We ran HSE06 on delafossite AgInO2 ((11-20) in-plane biaxial strain of -3%) and found that its calculated lowest direct band-gap energy E_dir is 2.792 eV, its E(ε) − E(0) is 23.61 meV atom⁻¹ and its mean biaxial stress (tension positive) is -8.653 GPa. Experimentally, unstrained AgInO2 (3-layer polytype, R-3m) has a smallest direct gap of 3.0 eV (powder, diffuse reflectance). We ran SevenNet-0 (machine-learned potential) on the Ir-Cu compound IrCu5 (Cmmm) and found that its isotropic shear modulus μ (Hill approximation) is 44.64 GPa, its Young's modulus (Voigt–Reuss–Hill average) is 122.4 GPa, its Poisson's ratio (Voigt–Reuss–Hill average) is 0.371, its longitudinal sound velocity v_l (polycrystalline) is 4.353 km s⁻¹, its isotropic aggregate V_S is 1.971 km s⁻¹ and its Debye characteristic temperature from elastic data is 286.8 K. We ran rVV10 on C8H6N2O2S4 (P-1) and found that its average volume per atom is 12.2 Å^3/atom. In experiments on C8H6N2O2S4 (P-1), the volume is 12.81 Å³/atom (298 K, diffraction). We ran HISS on CmSi2 (I41/amd) and found that its magnetization M is 2.27 μB per atom. When Cu6AgAuZn4 (I4/mmm) is calculated with PET-OMat-S (machine-learned potential) (remark: without LO-TO splitting), the top zone-centre optical mode is 216 cm⁻¹. When the calcium lithium germanide CaLiGe (P63/mmc) is calculated with PET-OMat-S (machine-learned potential), the bulk modulus is 34 GPa. We ran HSE06 on the Cd-In compound CdIn7 (Fm-3m) and found that its calculated band gap E_g is 0.00 eV. When Y3LuSc2O9 (P3m1) is calculated with DD-PBE0, the calculated band gap E_g is 5.32 eV.